Compound  Symmetry  System  Functional  E_f [eV/atom]  measured
LiNi₈Ga₃O₁₆ (lithium nickel gallium oxide)  Pm  -  r2SCAN  -1.43  -
ScHfW3C5  Pmma  -  r2SCAN  -0.45  -
Sc₂TiN₃ (scandium titanium nitride)  P4/nmm  -  r2SCAN  -2.08  -
intermetallic Os₃Ir  Pmmn  -  r2SCAN  -0.01  -
huanzalaite (magnesium tungsten oxide)  -  -  r2SCAN  -2.67  formation enthalpy -345.2 kcal/mol, or -2.495 eV/atom (298 K)
CaInS2Cl  P3m1  -  HSE06  -1.56  -
Hf₃Zr₂TiC₄N₂  Pmma  -  PBEsol  -1.28  -
W2MoGeSi5  Cmmm  -  r2SCAN  -0.28  -
BiTi₆S₁₃Cl  P1  -  HSE06+D3  -1.31  -
K₄Sn₃GeO₆  R3  -  r2SCAN+rVV10  -1.64  -
FePd  P2/m  -  r2SCAN  -0.08  -
intermetallic Rh₂FeGa  P2₁  -  r2SCAN  -0.37  -
intermetallic Ru₂WAl  Fm-3m  treated as non-magnetic  r2SCAN  -0.35  -
PbSnNb₂S₄ (lead tin niobium sulfide)  P3m1  -  r2SCAN+rVV10  -0.99  -
Sc₂ZrGe₅Se  Pmmn  -  r2SCAN  -0.78  -
Rb₂Ag₂Cu₂TiWS₈  Pma2  -  r2SCAN  -0.83  -
NiP2  Pnnm  -  r2SCAN  -0.43  NiP2 (C2/c): formation enthalpy -129 kJ/mol (powder, thermochemical tables)
Er2RhAs2  P63/mmc  -  r2SCAN+rVV10  -1.40  -
Sc₄HfN₃ (scandium hafnium nitride)  P6₃/mmc  -  r2SCAN  -1.60  -
cesium silver antimony bromide double perovskite  -  -  r2SCAN+rVV10  -1.24  -
Sr₈Ca₈Y₇BeRu₈O₄₈  P1  -  r2SCAN  -2.66  -
rock-salt titanium mononitride  Fm-3m  -  r2SCAN+rVV10  -2.03  formation enthalpy -336.6 kJ/mol (NaCl type)
AcNiC₂ (actinium nickel carbide)  Amm2  -  r2SCAN  -0.23  -
Li₁₅MnO₇N  Pm  -  r2SCAN  -1.65  -
Zr₅Hg₄C₄ (zirconium mercury carbide)  P-3m1  -  r2SCAN  -0.68  -
HfTa2Nb2W12Os2  C2/m  -  r2SCAN  -0.17  -
V₄Pd₂C₃ (vanadium palladium carbide)  P-3m1  -  r2SCAN  -0.50  -
Mg₃RuO₄ (magnesium ruthenium oxide)  I-43m  -  r2SCAN  -2.25  -
Cr2MnC2  Pnma  -  r2SCAN  0.01  -
Mn₁₅TcN₁₆ (manganese technetium nitride)  Im-3m  -  r2SCAN  -0.53  -
NaLi₂TaO₄ (sodium lithium tantalum oxide)  C2/c  -  r2SCAN  -2.63  -
HfZrGeO₆  P321  -  r2SCAN  -3.08  -